We ran PBEsol on a neutral Ni-on-Ti antisite defect in tetragonal MgTiNi (P4/nmm) (cell size N_atoms = 24) and found that its mean density of states in a window of roughly ±0.4 eV centred on EF is 0.829 states/eV per atom.

We ran HSEsol on substitutional Ga on the Fe site (15-fold site) in η-Fe₅Si₃ (1/20 substitution) (remark: doubtful) and found that its total magnetic moment per cell is 39.92 μB.

When substitutional Sc on the Cu site in orthorhombic SrCu₂O₃ (Cmmm) (1/12 substitution) is calculated with r²SCAN, the mean density of states in a window of roughly ±0.4 eV centred on EF is 0.301 states/eV per atom.

We ran HSE06 on substitutional P on the O site (next to 1 Mg and 2 Mo) in wolframite-type MgMoO₄ (12.5% P doping) (remark: doubtful) and found that its computed width of the largest electronic gap close to EF is 1.147 eV. In the lab, MgMoO4 (C2/m) shows an optical gap of 4.97 eV (the energy at which the edge's Urbach tails converge, from 100 to 500 K, by optical absorption, on a single crystal).

We ran AM05+U on substitutional Cl on the O site (site 1 of 5) in orthorhombic ScAlTiO₅ (Cmc2₁) (1/30 substitution) and found that its total magnetic moment per cell is 0.999 μB and its largest on-site spin moment is 0.906 μB.

We ran LDA on the tetragonal SrBe₂N₂ (100) surface (I4/mcm) (11.2-Å-thick slab) and found that its electron affinity (EA) is 3.30 eV.

When Cr2GaC MAX phase (P63/mmc) is calculated with PBEsol+DMFT, the highest long-lived on-site d-electron moment in the paramagnetic (PM) phase is 0.339 μB and the instantaneous d-shell moment (maximum over sites) is 1.935 μB.

When substitutional Cd on the Al site in tetragonal AlNbO₄ (I4₁md) (1/6 substitution) is calculated with r²SCAN+rVV10, the computed width of the largest electronic gap close to EF is 2.246 eV and the computed electronic gap between occupied and empty levels is 0.476 eV.

We ran PBEsol on tetragonal SrTiO₃ (I4/mcm) and found that its volume per atom is 11.8 Å3/atom. Measurements on it find a volume of 11.84 Å³/atom (diffraction).

We ran mBEEF on Sc4Ni3PtSe14 (R-3m) (remark: doubtful: it includes the strain energy of another functional's geometry) and found that its ΔE_mix vs. Fd3̄m Sc₂Ni₂Se₇ and Fd3̄m Sc₂Pt₂Se₇ is 3.322 meV/atom.

We ran r²SCAN on a neutral Sc interstitial in MgSc2HfO6 (R3) (40-atom cell, from the pure elements) and found that its ΔEf is 3.51 eV.

When hexagonal Pd₃Ni (P6₃/mmc) is calculated with r²SCAN-L, the mean density of states in a window of roughly ±0.2 eV centred on EF is 1.839 states/eV per atom, the spin polarization around the Fermi energy is -73.89 % and the largest on-site spin moment is 0.945 μB.